DFT results

| crystal | symmetry | system | method | remark | V/N [A^3/atom] | experiment |
|---|---|---|---|---|---|---|
| CrPd | P4/mmm | - | PET-OMat-S (machine-learned potential) | - | 13.5 | - |
| RhPd$_{4}$Zn$_{5}$ | P4/mmm | +2% uniaxial strain along [001] | DFT-r2SCAN | - | 13.9 | - |
| Zr$_{2}$PdCu | P4/mmm | - | EAM (force field) | doubtful: it relaxed to a cell whose proportions differ from the given one's by over 8% | 18.0 | - |
| GaAl$_{7}$P$_{2}$As$_{6}$ | Pm | - | GFN1-xTB (tight binding) | - | 21.8 | - |
| Zr$_{8}$Co$_{3}$Cu | C222 | -1% biaxial strain in the (010) plane | DFT-r2SCAN | - | 18.3 | - |
| Ga$_{3}$Al$_{2}$P$_{4}$Sb | R3m | -1.5% biaxial strain in the (11-20) plane | DFT-PBEsol | - | 21.4 | - |
| Pb$_{5}$ZnS$_{3}$Te$_{3}$ | P3m1 | - | DFT-r2SCAN | - | 29.4 | - |
| V$_{6}$MnCo | Cmmm | at 7.5 GPa | DFT-HSE06 | - | 11.7 | - |
| TiPtSi$_{2}$ | Pmmm | -2% uniaxial strain along [010] | DFT-r2SCAN | - | 14.2 | - |
| MnSn2 | I4/mcm | spins parallel | AM05 | - | 18.6 | MnSn2 (I4/mcm): volume 20.13 Å³/atom (diffraction) |
| Ni$_{2}$CuSn | Amm2 | - | DFT-PBEsol | - | 12.8 | Ni2CuSn (Fm-3m): volume 13.05 Å³/atom (diffraction) |
| MgRu4Ga3 | R-3m | - | DFT-PBEsol | - | 13.7 | - |
| SrLa$_{2}$Nb$_{2}$O$_{9}$ | I4/mmm | - | DFT-PBEsol | - | 13.7 | - |
| HfSe$_{3}$ | P2$_{1}$/m | +0.75% uniaxial strain along [010] | r2SCAN+D3(BJ) | - | 23.5 | - |
| CH7N7O4 | Pc | - | r2SCAN+D4 | - | 9.0 | volume 9.59 Å³/atom (293 K, diffraction) |
| KBa$_{2}$O$_{6}$I | R-3 | -0.8% uniaxial strain along [11-20] | DFT-r2SCAN | - | 16.3 | - |
| B2 HfRu | Pm-3m | +1.5% uniaxial strain along [111] | BLYP | - | 17.8 | unstrained HfRu (Pm-3m): volume 16.90 Å³/atom (diffraction) |
| CsKGe$_{2}$P$_{2}$ | P3m1 | - | DFT (LDA) | - | 25.3 | - |
| Ag$_{8}$Cd | I4/mmm | - | DFT-HSE06 | - | 18.0 | - |
| C$_{6}$H$_{15}$Cl$_{3}$CuN$_{2}$O | Pna2$_{1}$ | at 1 GPa | rVV10 | - | 9.2 | C6H15Cl3CuN2O (Pna21) at ambient pressure: volume 9.76 Å³/atom (93 K, diffraction) |
| Pb$_{5}$ZnSe$_{6}$ | C2/m | +2% uniaxial strain along [001] | GFN1-xTB (tight binding) | - | 25.8 | - |
| InSb | Pmna | - | DFT-r2SCAN | - | 28.2 | InSb (F-43m): volume 33.85 Å³/atom (diffraction) |
| HgCdSeTe | R3m | - | PET-OMat-S (machine-learned potential) | - | 33.5 | - |
| Ru3Ir2Cu2 | R-3m | - | DFT-PBEsol | - | 13.2 | - |